DFT results

Formula & Space group & System & Method & Remark & Result & observed \\
\hline
TiHfCr & Imma & - & OFR2 & - & DOS near EF (about ±0.2 eV) 1.635 states/eV per atom & - \\
Be2Mg3Se2Te3 & R3m & +2% biaxial strain in the (0001) plane, other dimensions held & HSE06 & - & theoretical lowest direct band-gap energy E_dir 2.263 eV; directionally averaged hole effective mass (harmonic mean) 0.483 m_0; elastic strain energy 6.516 meV per atom; mean in-plane stress σ∥ (positive = tensile) 1.937 GPa & - \\
Mn3Zn & R-3m & - & PBEsol & - & density ρ 8.638 g cm⁻³; mean distance to the closest neighbouring atom 2.425 Å; unit cell dimension a 2.492 Å; lattice parameter c 24.68 Å; average of the 12 shortest interatomic distances from the Mn site 2.484 Å & - \\
AgScInAl & Pmmm & - & PBEsol & - & DOS near EF (about ±0.2 eV) 0.525 states/eV per atom; average electron speed at the Fermi level 6.158 10⁵ m/s & - \\
Ir5Cu & P4/mmm & - & LAK & - & volume 14.3 Å^3/atom & - \\
MoNbCSi & R3m & at 3 GPa & r²SCAN & - & unit cell dimension a 3.111 Å; density ρ 7.072 g cm⁻³; mean distance to the closest neighbouring atom 2.264 Å; average of the 3 shortest interatomic distances from the Nb site 2.167 Å & - \\
Pt4Pd5 & I4/mmm & at 6 GPa & r²SCAN & - & DOS near EF (about ±0.2 eV) 1.295 states/eV per atom & - \\
LuAgS2 & I41md & at 1.5 GPa & HSE06 & - & theoretical lowest direct band-gap energy E_dir 3.227 eV; directionally averaged hole effective mass (harmonic mean) 0.507 m_0 & - \\
Hg3ZnSTe3 & R3m & - & SevenNet-0 (machine-learned potential) & - & volume 32.6 Å^3/atom & - \\
MnCdAl2 & I4/mmm & - & PBEsol+DMFT & not the ground state & largest local d moment surviving at long times in the paramagnet 1.913 Bohr magnetons; highest instantaneous on-site magnetic moment of the d electrons 2.569 Bohr magnetons & - \\
arsenic monosulfide & Fm-3m & - & rev-vdW-DF2 & - & volume 19.2 Å^3/atom & AsS (P21/c): volume = 24.89 Å³/atom (293 K, diffraction) \\
Sr4PdCu3 & Pmm2 & - & MACE-MPA-0 (machine-learned potential) & - & lowest zone-center optical phonon frequency (negative if imaginary) 46.24 1/cm & - \\
Pb2AlNbO6 & Fm-3m & - & r²SCAN & doubtful & effective mass of electrons 0.67 m_0 & - \\
CaNiF6 & R-3 & - & PET-OMAD-S (machine-learned potential) & - & incompressibility 21 GPa & - \\
Ru2PdNi3GeSi2 & Ama2 & - & r²SCAN & - & largest Pd–ligand distance in the first coordination shell 3.108 Å & - \\
C2N4O4Te3 & C2/c & +3% uniaxial strain along [100], other dimensions held & HSEsol & - & theoretical lowest direct band-gap energy E_dir 1.319 eV & - \\
BaMgSn2O6 & R3 & - & PBEsol & - & theoretical VBM–CBM gap 1.96 eV & - \\
GaBN2 & P-6m2 & - & GW (G₀W₀@HSE06) & - & theoretical lowest direct band-gap energy E_dir 3.665 eV & - \\
Ba4SnGeBi4 & Cm & -1.2% biaxial strain in the (010) plane & r²SCAN & - & unit cell dimension a 13.04 Å; lattice parameter b 4.765 Å; lattice parameter c 13.28 Å; density ρ 6.856 g cm⁻³; mean distance to the closest neighbouring atom 3.106 Å; minimum first-shell distance around Bi 2.782 Å & - \\
Co2FeAl & Fm-3m & +0.8% biaxial strain in the (110) plane & EAM (force field) & - & volume 12.3 Å^3/atom & - \\
NiHg3 & Pm-3m & - & PET-OMat-S (machine-learned potential) & - & volume 19.5 Å^3/atom & - \\
Re2Co2Pd2GaAl & P-4m2 & - & PBEsol & - & transverse acoustic velocity vT in polycrystalline form 2.131 km s⁻¹; Debye temperature ΘD from the average sound velocity 303.2 K & - \\
Hg2ZnSb2 & P3m1 & +0.5% biaxial strain in the (0001) plane & r²SCAN & - & ε⊥ (normal to the (0001) plane) -0.429 % & - \\
GeSe & Pmma & on the lattice of GeS & mBEEF & - & spectral reflectance at 589 nm 22.02 %; optical constant n at 589 nm 2.743; extinction coefficient at 589 nm 0.247; optical constant n at 193 nm 1.952; extinction coefficient at 193 nm 2.257 & unstrained GeSe (Pnma): refractive index = 4.25 (at 589 nm) \\